DFT results

Compound; Space group; System; experimental value; Theory; Calculated VBM–CBM gap [eV]
γ-gallium(II) selenide; R3m; -; band gap = 2.0 eV; HSE06@PBE; 1.70
monoclinic Rh2NiTe4; Cm; -; -; DFT-PBE; 0.00
hexagonal indium(10-10) slab; P6_3/mmc; 11.6 Å thick; bulk In (I4/mmm): band gap = 0 eV (a metal, no gap); DFT-PBE; 0.00
monoclinic Sc5YN6(100) slab; C2/m; 14.6 Å thick; -; DFT-PBEsol; 0.00
tetragonal Bi2OS2; P4/nmm; two-dimensional crystal, 1-layer; Bi2OS2 (P4/nmm): optical gap = 0.99 eV (from a Tauc plot that assumes a direct transition, at an unstated temperature, by diffuse reflectance, on a powder); HSE06@PBE; 1.23
Bi2Sb2S3Te2Se; Cm; sheet, 2 layers; -; HSE06@PBE; 0.82
trigonal ZrSiC2(11-20) slab; P3m1; 8.3 Å thick; -; DFT (LDA); 0.00
Ru5Rh; C2/m; (100) surface, 19.6 Å film; -; DFT-PBE; 0.00